Computed values

ZrTa<sub>2</sub>Hf<sub>3</sub> [P4/mmm] | r2SCAN | density 13.11 g/cm^3 | mean NN distance 2.973 Å | unit cell dimension a 3.427 Å | lattice constant c 10.66 Å | average first-shell bond length around the Hf site 3.166 Å
MnCr<sub>2</sub>S<sub>4</sub> [P-1] | PBEsol | density 4.345 g/cm^3 | mean NN distance 2.349 Å | unit cell dimension a 3.350 Å | unit-cell parameter b 5.870 Å | lattice constant c 6.455 Å | average first-shell bond length around the S site 2.393 Å
BaGeP<sub>2</sub>S<sub>8</sub> [C2/m] | PBEsol | density 3.208 g/cm^3 | mean NN distance 2.170 Å | unit cell dimension a 9.627 Å | unit-cell parameter b 6.433 Å | lattice constant c 8.985 Å | β (conventional cell) 100.6 degrees
Ga<sub>5</sub>AlSb<sub>4</sub>As<sub>2</sub> [P3m1] | r2SCAN | density 5.133 g/cm^3 | mean NN distance 2.547 Å | unit cell dimension a 4.251 Å | lattice constant c 20.93 Å | average nearest-neighbor distance at the 4-coordinate Sb site 2.659 Å
Pd2Al3Sn [Pn-3m] | r2SCAN | density 6.214 g/cm^3 | mean NN distance 2.616 Å | unit cell dimension a 6.041 Å | average distance from Al to its 4 nearest neighbors 2.616 Å | average distance from Sn to its 4 nearest neighbors 2.616 Å
Cs2Li2SSe [P4mm] | PBEsol | density 4.058 g/cm^3 | mean NN distance 2.884 Å | unit cell dimension a 4.534 Å | lattice constant c 7.777 Å | average nearest-neighbor distance at the 9-coordinate Cs site 3.525 Å
Cs<sub>3</sub>RbTlBr<sub>5</sub> [P1] | PBEsol | density 4.199 g/cm^3 | mean NN distance 3.360 Å | unit cell dimension a 7.059 Å | unit-cell parameter b 8.540 Å | lattice constant c 8.572 Å | average distance from Cs to its 6 nearest neighbors 3.555 Å
Ti<sub>5</sub>AlMo<sub>3</sub>Ni<sub>3</sub> [Cmm2] | r2SCAN | density 7.015 g/cm^3 | mean NN distance 2.619 Å | unit cell dimension a 4.356 Å | unit-cell parameter b 13.09 Å | lattice constant c 6.063 Å | average distance from Ti to its 14 nearest neighbors 2.833 Å
Pb<sub>2</sub>CrSbO<sub>6</sub> [C2/m] | PBEsol | density 9.160 g/cm^3 | mean NN distance 2.106 Å | unit cell dimension a 9.675 Å | unit-cell parameter b 5.586 Å | lattice constant c 5.648 Å | β (conventional cell) 125.6 degrees
FrCsPtH<sub>2</sub> [Cmcm] | r2SCAN | density 6.774 g/cm^3 | mean NN distance 2.269 Å | unit cell dimension a 6.355 Å | unit-cell parameter b 13.44 Å | lattice constant c 6.349 Å | average distance from Fr to its 5 nearest neighbors 3.197 Å
Ca2Mg2Se3S [Amm2] | HSE06 | density 3.320 g/cm^3 | mean NN distance 2.596 Å | unit cell dimension a 5.750 Å | unit-cell parameter b 4.236 Å | lattice constant c 16.34 Å | average distance from S to its 5 nearest neighbors 2.730 Å
Ti<sub>2</sub>WAl<sub>5</sub> [Pmmm] | r2SCAN | density 5.550 g/cm^3 | mean NN distance 2.725 Å | unit cell dimension a 3.803 Å | unit-cell parameter b 4.058 Å | lattice constant c 8.035 Å | average nearest-neighbor distance at the 12-coordinate W site 2.796 Å
L21 TiCo<sub>2</sub>Ge | r2SCAN | density 8.099 g/cm^3 | mean NN distance 2.513 Å | unit cell dimension a 5.804 Å | average nearest-neighbor distance at the 8-coordinate Ge site 2.513 Å; vs expt.: a = 5.807 Å
Sc<sub>9</sub>NiPd<sub>2</sub> [Immm] | r2SCAN | density 4.506 g/cm^3 | mean NN distance 2.742 Å | unit cell dimension a 4.869 Å | unit-cell parameter b 10.01 Å | lattice constant c 10.23 Å | average distance from Ni to its 8 nearest neighbors 2.796 Å
SrCu2Al [P63/mmc] | r2SCAN | density 4.742 g/cm^3 | mean NN distance 2.617 Å | unit cell dimension a 4.266 Å | lattice constant c 10.74 Å | average nearest-neighbor distance at the 14-coordinate Sr site 3.453 Å
HgZn<sub>3</sub>S<sub>3</sub>Se [P3m1] | r2SCAN | density 5.432 g/cm^3 | mean NN distance 2.377 Å | unit cell dimension a 3.937 Å | lattice constant c 13.02 Å | average nearest-neighbor distance at the 4-coordinate Hg site 2.526 Å